Simulation summary

Compound	Space group	System	Functional	Volume [Å³/atom]	measured
La2PdS5	Pnma, No. 62	spin polarisation off	r2SCAN+rVV10	23.1	-
Sc2SbTe3	Cm, No. 8	-	r2SCAN+rVV10	29.9	-
Cs3RbGeSi3	P-43n	-	DFT-r2SCAN	38.8	-
Ni4Nb2O9	Pbcn, No. 60	-	r2SCAN+U	10.6	volume = 10.57 Å³/atom (diffraction)